LDA+U run on Sc2Ti2O7 (C2/m) finished: calculated band gap = 3.79 eV
PET-OMAD-S+D3(BJ) (machine-learned potential) run on ordered InSe0.25S0.75 (P3m1) finished: volume = 25.4 Å³ per atom
PBEsol run on PtVS4 (P2/m), at 6 gigapascals finished: volume = 15.9 Å³ per atom
LDA run on Ni3AlC (Pm-3m) finished: calculated band gap = 0.00 eV
PBE run on GaAu5 (R32) finished: volume = 18.0 Å³ per atom
rev-vdW-DF2 run on MoHfAg2F12 (Cmmm), uniaxial strain ε = +1% along [010] finished: energy relative to the unstrained cell = 0.016 meV/atom, uniaxial stress, positive in tension = 0.161 GPa
PBE0@PBE run on Al2GaPAs2 (P3m1), under biaxial strain of +2% in the (0001) plane, other dimensions fixed finished: calculated smallest direct gap = 2.591 eV
r2SCAN+rVV10 run on MnCaF4 (I4/mcm) finished: calculated band gap = 3.15 eV
PET-OMat-S (machine-learned potential) run on cubic Laves phase Ir2Zr finished: volume = 17.0 Å³ per atom; vs expt.: volume = 16.61 Å³/atom (diffraction)
PBE+D3 run on InTe (R3m) finished: volume = 36.5 Å³ per atom; vs expt.: InTe (Fm-3m): volume = 29.22 Å³/atom (diffraction)
RPBE run on FeCo (Imma) finished: density of states within about 0.4 eV of the Fermi level = 1.145 states/eV per atom, spin polarisation near the Fermi level = -39.45 %, largest spin moment on one atom = 2.518 μB; vs expt.: FeCo (ordered CsCl type, Pm-3m): ordered moment = 3.05 μB (for Fe, approximate)
SevenNet-l3i5 (machine-learned potential) run on AlInScN3 (C2/m), -2.4% (100) biaxial strain finished: energy relative to the unstrained cell = 12.81 meV/atom, mean in-plane stress, positive in tension = -7.934 GPa
PBE+D3(BJ) run on rhombohedral Bi2Se3, at 6 gigapascals finished: lowest optical phonon at the zone centre (negative if imaginary) = 53.66 cm⁻¹
rigid-ion Morse (force field) run on SnZn2SiO6 (R3), +2.4% (0001) biaxial strain finished: energy relative to the unstrained cell = 14.83 meV/atom, mean in-plane stress, positive in tension = 9.323 GPa
r2SCAN run on GaAl3N4 (Pm), +1.2% shear strain between [100] and [010] finished: mean distance to the nearest neighbour = 1.893 Å, shortest distance from Al to its first shell of neighbours = 1.877 Å, longest distance from Al to its first shell of neighbours = 1.903 Å
optB88-vdW run on L10 NiCu (P4/mmm), +0.5% uniaxial strain along [110] finished: volume = 11.3 Å³ per atom
PBEsol run on ordered TaAs0.5P0.5 (Imm2), +2.25% strain along the [100] axis, no transverse cell relaxation finished: calculated band gap = 0.00 eV
HSE06@PBE run on MoW2O9 (Cmmm), -2% (001) biaxial strain finished: calculated band gap = 1.87 eV
PBEsol run on Sn3GeSi8 (Cm) finished: shortest distance from Sn to its first shell of neighbours = 2.543 Å, longest distance from Sn to its first shell of neighbours = 2.616 Å
LAK run on Ti3NbSi4 (Pmmm) (remark: doubtful: it includes the strain energy of another functional's geometry) finished: formation energy = -0.39 eV per atom
PET-MAD-S 1.6 (machine-learned potential) run on Pd5Ba (P6/mmm) finished: volume = 19.3 Å³ per atom
PBEsol run on Al4NPAs2 (Cm), -3% (001) biaxial strain finished: volume = 17.9 Å³ per atom
PBEsol run on Al3As2Sb (P3m1), +3% [11-20]/[1-100] shear strain finished: mean distance to the nearest neighbour = 2.489 Å, shortest distance from As to its first shell of neighbours = 2.461 Å, longest distance from As to its first shell of neighbours = 2.519 Å
GFN1-xTB (tight binding) run on ordered Ge0.5Si2.5C (R3m) (remark: doubtful: it relaxed to a cell whose proportions differ from the given one's by over 8%) finished: volume = 16.5 Å³ per atom
r2SCAN run on AgCu2Sn (P-6m2), -0.8% biaxial strain in the (0001) plane finished: lattice constant a = 4.084 Å, lattice constant c = 4.877 Å, density = 8.335 g/cm³, mean distance to the nearest neighbour = 2.544 Å, shortest distance from Cu to its first shell of neighbours = 2.433 Å, longest distance from Cu to its first shell of neighbours = 2.656 Å
PBEsol run on TiO2 (P3121), +1% (0001) biaxial strain finished: calculated band gap = 3.37 eV; vs expt.: unstrained TiO2 (anatase, I41/amd): band gap = 3.23 eV
PBE run on rutile FeF2 (P42/mnm), uniaxial strain ε = +0.5% along [001] (remark: doubtful) finished: lowest optical phonon at the zone centre (negative if imaginary) = 83.83 cm⁻¹
PBEsol run on CaScSi (P4/nmm) finished: volume = 24.1 Å³ per atom
MACE-MPA-0 (machine-learned potential) run on Al4CuMgO8 (F-43m) finished: lowest optical phonon at the zone centre (negative if imaginary) = 157.4 cm⁻¹
AM05 run on GeSe, freestanding sheet, biaxial in-plane strain ε = +3% finished: electron affinity = 3.57 eV
HSEsol run on natisite-type TiLi2SiO5 finished: calculated band gap = 5.16 eV
HSE06@PBE run on InGa3Al2As6 (P3m1) finished: calculated smallest direct gap = 1.035 eV